Simulation summary

We ran r²SCAN+D4 on Li4PH (I41/a) and found that its average volume per atom is 14.2 Å3/atom.

We ran PET-MAD-S 1.6 (machine-learned potential) on CuHV2O6 (R3) and found that its average volume per atom is 9.2 Å3/atom.

We ran PBE on magnesium metasilicate (R32) (-1.2% axial strain in the [1-100] direction) and found that its average volume per atom is 8.9 Å3/atom. When unstrained MgSiO3 (Pbca) is measured, the volume is 10.41 Å³/atom (diffraction).

When chalcopyrite copper aluminum disulfide (+4.5% axial strain in the [100] direction) is calculated with MACE-MPA-0 (machine-learned potential), the average volume per atom is 19.0 Å3/atom. As measured, unstrained CuAlS2 (I-42d) has a volume of 18.38 Å³/atom (diffraction).

When ruthenium dioxide (P42/mnm) ((001) plane strained biaxially by -2.4%) is calculated with MACE-MPA-0 (machine-learned potential), the average volume per atom is 10.7 Å3/atom. As measured, unstrained RuO2 (P42/mnm) has a volume of 10.45 Å³/atom (diffraction).

We ran r²SCAN on palladium monogermanide (I-4m2) and found that its average volume per atom is 17.0 Å3/atom. Experimentally, PdGe (Pnma) has a volume of 15.75 Å³/atom (diffraction).

When WPtS2Se2 (C2/m) is calculated with rev-vdW-DF2, the average volume per atom is 20.9 Å3/atom.

When SnGeSeTe (R3m) ((0001) plane strained biaxially by -3%) is calculated with MACE-MPA-0 (machine-learned potential) (remark: doubtful: it relaxed to a cell whose proportions differ from the given one's by over 8%), the average volume per atom is 28.3 Å3/atom.

When C36 TiCo2 (P63/mmc) (+2% uniaxial strain along [0001]) is calculated with MEAM (force field), the average volume per atom is 12.2 Å3/atom. Experimentally, unstrained TiCo2 (Fd-3m) has a volume of 12.55 Å³/atom (diffraction).

When InGa2AlO6 (R3) ((0001) plane strained biaxially by -0.5%) is calculated with PBE, the average volume per atom is 10.4 Å3/atom.

We ran PET-OMat-S (machine-learned potential) on HfO2 (P42/nmc) and found that its average volume per atom is 11.2 Å3/atom. In experiments on HfO2 (P21/c), the volume is 11.53 Å³/atom (diffraction).

When CuAu-ordered AlGaN2 is calculated with PBE, the average volume per atom is 11.2 Å3/atom.

We ran MACE-MPA-0 (machine-learned potential) on Ni8GeSi7 (Cm) ((001) plane strained biaxially by -1.5%) and found that its average volume per atom is 12.1 Å3/atom.

We ran r²SCAN on cadmoselite (cadmium selenide) and found that its average volume per atom is 28.9 Å3/atom. When it is measured, the volume is 28.05 Å³/atom (diffraction).

When PbZrCl6 (Pmma) is calculated with rVV10, the average volume per atom is 27.8 Å3/atom.

We ran PBEsol on In2CS (R-3m) and found that its average volume per atom is 16.6 Å3/atom.